Computed values

Formula	Space group	Case	Method	Remark	Result	measured
Sn3Al	P4/mmm	-	DFT-PBE	doubtful: the cell's symmetry or starting geometry may have kept it from a lower structure	DOS near EF (about ±0.2 eV) 0.530 states/eV per atom; average band velocity magnitude at EF 10.57 10⁵ m/s	-
GeSi₂N₄	No. 6	+3% [010] uniaxial strain	PET-OMAD-S (machine-learned potential)	-	strain energy 12.45 meV per atom; σ (uniaxial, tension positive) 11.88 GPa	-
WIn₆O₁₂	No. 148	-0.5% [11̄00] uniaxial strain	SevenNet-l3i5+D3(BJ) (machine-learned potential)	-	V/N 12.6 Å^3/atom	unstrained WIn6O12 (R-3): volume 12.19 Å³/atom (diffraction)
Ag	Fm-3m	-2% uniaxial strain along [001]	revPBE+D3(BJ)	-	DOS near EF (about ±0.2 eV) 0.257 states/eV per atom; average band velocity magnitude at EF 14.50 10⁵ m/s; strain energy 0.687 meV per atom; σ (uniaxial, tension positive) -1.058 GPa	-
wurtzite AlP	-	-	DFT-PBEsol	without LO-TO splitting	highest Γ-point phonon frequency 433 cm-1	-
1T-HfSe2	P-3m1	-1.5% uniaxial strain along [11-20]	DFT (LDA)	-	V/N 23.1 Å^3/atom	-
ilmenite-type SnMnO₃	-	under biaxial strain of +1.5% in the (0001) plane	hybrid DFT (HSE06)	-	largest local spin magnetic moment μ_spin 4.579 Bohr magnetons	-
La₂O₃	No. 164	under biaxial strain of -2.4% in the (101̄0) plane	r²SCAN+D4	-	lowest zone-center optical phonon frequency (negative if imaginary) 106.7 cm-1	-
Pd2AuAg	C2/m	-	vdW-DF-cx	-	shear sound speed (polycrystalline) 1.951 km/s; Debye temperature from elastic constants 260.5 K	-
V3Cr	Fm-3m	-	DFT-PBEsol	-	mass per unit volume 6.859 g/cm^3; mean nearest-neighbour distance 2.525 angstrom; lattice parameter along the a axis 5.832 angstrom; average distance from the Cr site to its 8 nearest neighbors 2.525 angstrom	-
Al₂KRbBr₈	No. 65	-	DFT-PBEsol	-	hole eff. mass (directional harmonic avg.) 2.412 m₀	-
wurtzite CuH	-	-	CHGNet 0.3.0 (machine-learned potential)	-	V/N 8.1 Å^3/atom	volume 8.36 Å³/atom (diffraction)